First-principles data

When CaNi3ZnAl (space group P2/m) is calculated with HSE06, the volume is 15.0 Å³/atom.

When Na3HgF6 (space group R3) (at 8 GPa) is calculated with BLYP, the volume is 13.1 Å³/atom.

When InCuSe2 (space group R-3m) is calculated with r²SCAN, the volume is 26.4 Å³/atom. Measurements on InCuSe2 (I-42d) find a volume of 24.26 Å³/atom (diffraction).

When CuAlSnSe4 (space group I-4) (+2% biaxial strain in the (001) plane) is calculated with LDA, the volume is 24.0 Å³/atom.